MnFeCo3Ni2Pd (C2/m) was studied in PBEsol, where its volume equals 11.3 Å³/atom.
Within r2SCAN+D3(BJ), HfTeHI (R3m) (+6.75% [1-100]/[0001] shear strain) is found to have a hole mass (harmonic mean over directions) of 0.585 m_e, an energy relative to the unstrained cell of 3.944 meV/atom and a shear stress of 0.889 GPa.
Ge7Si2C3 (Cm) was studied in r2SCAN, where its formation energy equals 0.43 eV/atom.
Within BLYP, 4H-germanium (P63/mmc) is found to have a lowest optical phonon at the zone centre (negative if imaginary) of 47.51 cm⁻¹.
WCoNi2 (I4/mmm) was studied in PET-OMat-S (machine-learned potential), where its elastic constant C44 equals 149.6 GPa, its Poisson's ratio (Hill average) equals 0.301, its longitudinal speed of sound in a polycrystal equals 5.555 km/s, its transverse speed of sound in a polycrystal equals 2.964 km/s and its elastic Debye temperature equals 433.2 K.
Within PBEsol, Cu2HgSnSeTe3 (Cm) is found to have a theoretical band gap of 0.00 eV.
AgCd2GaTe4 (I-42m) was studied in PBEsol, where its formation energy equals -0.30 eV/atom.
C10H10O4Te2 (P-1) (under 1 GPa pressure) was studied in rVV10, where its theoretical smallest direct gap equals 2.368 eV.
Within r2SCAN+D3(BJ), ordered CrS1.5Se0.5 (P3m1) (+1% equibiaxial strain in (0001), other strain components zero) (remark: doubtful: the gap is so narrow that the bands may be crossed or inverted) is found to have a theoretical smallest direct gap of 0.486 eV.
Within vdW-DF-C09, OsS2Cl12 (C2/m) (in the unit cell of OsS2Br12) is found to have a largest spin moment on one atom of 1.313 μB.
Within r2SCAN, CrMoMn2Rh12 (I4/mmm) is found to have a magnetic moment of 0.55 μB/atom.
Within optB86b-vdW, Mg4CdZnS6 (P2/m) (at 4 GPa) is found to have an electron effective mass of 0.31 m_e.
Na2Ta2Se3S (P3m1) was studied in MS-B86bl, where its formation energy equals -0.95 eV/atom.
CoPb2 (C2/m) was studied in PBEsol, where its formation energy equals 0.29 eV/atom.
When C10H8N2 (P21/c) is measured, the volume is 10.67 Å³/atom (100 K, diffraction). Within r2SCAN+D3(BJ), C10H8N2 (P21/c) is found to have a volume of 10.2 Å³/atom.
LaO2 (P42/mnm) was studied in WC (remark: doubtful: a missing or small moment may come from starting with too little spin, or none), where its density of states within about 0.2 eV of the Fermi level equals 0.299 states/eV per atom and its energy relative to the C2/m structure equals 461.4 meV/atom.
CaPdPtGe2 (I-4m2) was studied in MACE-MPA-0 (machine-learned potential), where its lowest optical phonon at the zone centre (negative if imaginary) equals 43.23 cm⁻¹.
Within LDA, Sr2Zr2N5 (P4/mmm) is found to have a volume of 15.5 Å³/atom.
Sc4SiTe3 (Pm-3m) was studied in GAM, where its formation energy equals -0.41 eV/atom.
Within PBEsol, Hg3S2Se (R3m) is found to have a theoretical band gap of 0.00 eV.
ordered TaW0.2Mo0.8 (P4/mmm) was studied in HSE06, where its bulk modulus equals 251 GPa.
Within AM05, Lu9Al3SO2 (P-3m1) is found to have a density of states within about 0.4 eV of the Fermi level of 0.630 states/eV per atom.
YUBi2 (P4/mmm) was studied in LDA, where its magnetic moment equals 0.65 μB/atom.
GaIn2AlN4 (I4/mmm) was studied in MS-PBEl, where its density of states within about 0.2 eV of the Fermi level equals 0.089 states/eV per atom.
GaAl4P4Sb (R3m) was studied in PET-OMAD-S (machine-learned potential), where its volume equals 21.9 Å³/atom.
Within PBEsol, Ti2Pt3 (Cmcm) is found to have a formation energy of -0.94 eV/atom.
Within HSE06, Co5SnAs2 (Immm) is found to have a density of states within about 0.2 eV of the Fermi level of 0.276 states/eV per atom, a spin polarisation near the Fermi level of -5.44 % and a largest spin moment on one atom of 2.065 μB.
Within PBEsol, TlAuCdS2 (P2/c) (in the unit cell of TlAgCdS2) is found to have a bulk modulus of 28 GPa.
Within HISS+SOC, LuNi4Ga2Al (R-3m) is found to have a density of states within about 0.2 eV of the Fermi level of 0.338 states/eV per atom.
A 2D slab of InGaSSe was studied in r2SCAN (remark: doubtful), where its ionization potential equals 5.72 eV.
KC2N2I (C2/m) (-1% uniaxial strain along [010]) was studied in PBEsol, where its energy relative to the unstrained cell equals 0.095 meV/atom and its uniaxial stress, positive in tension equals -0.076 GPa.
Within LDA, carbon ditelluride (Pbcn) is found to have a theoretical smallest direct gap of 1.075 eV.